Simulation summary

compound, space group, system, expt., theory, remark, calculated bandgap [eV]
NaCu2P, R-3m, -, -, HSE06 hybrid DFT, -, 1.15
K₅AgO₂I₂, Pbam, -, -, r2SCAN meta-GGA, -, 2.38
KSbF₄, P4/nmm, -, -, HSE06 hybrid DFT, -, 1.25
MnFeW₂O₈, P2/c, -, -, r2SCAN+U, -, 1.75
InRhS₃, R3̄, -, -, r2SCANh, -, 1.69
Ag₃Mg₈Al₃S₁₄, C2/m, -, -, HSEsol, -, 1.78
CoBeB, P6̄2m, non-spin-polarized, -, r2SCAN meta-GGA, -, 0.00
layered LiCrO2, R-3m, -, -, HSE06 hybrid DFT, -, 4.99
AgCuZr2S4, C2/m, -, -, r2SCAN meta-GGA, -, 0.00
Cu₂SnBr₆, R3̄, -, -, HSE06 hybrid DFT, -, 1.15
chromic chloride, Pm3̄m, -, "CrCl3 (monoclinic layered, C2/m): optical gap 3.1 eV (optical transmission)", DFT (PBE), -, 0.48
BaW3O9, P6/mmm, -, -, r2SCAN meta-GGA, -, 0.00
LiAcHfO₄, P4/nmm, -, -, r2SCAN meta-GGA, -, 3.89
body-centered cubic zirconium, -, -, "band gap 0 eV (β (bcc), metallic, no gap)", r2SCAN meta-GGA, -, 0.00
UZrN₂, R3̄m, -, -, HSE06 hybrid DFT, -, 0.00
Sr₂AlPaO₆, I4/m, -, -, HSE06 hybrid DFT, -, 5.36
NdSF, P4/nmm, -, "optical gap 2.6 eV (tetragonal, PbFCl type, diffuse reflectance)", DFT (PBE), 4f levels left out, 1.24
MgS₂, P4̄2₁m, -, -, HSEsol, -, 2.75
defect chalcopyrite HgGa2Se4, I-4, -, "band gap 1.8 eV (powder, 295 K, diffuse reflectance)", an optimally tuned hybrid with spin-orbit coupling, -, 2.00
AgMoF6, P-1, -, -, r2SCAN+U, -, 1.13
Pd₂TlBi, P4/nmm, -, -, DFT (PBE), -, 0.00
RhNbO₄, Cmcm, -, -, HSE06 hybrid DFT, -, 1.41
Y(OH)2F, P21/m, -, -, DD-r2SCANH with spin-orbit coupling, -, 8.56
ordered YBr₀.₅Cl₂.₅, Amm2, -, -, HSE06 hybrid DFT, -, 4.39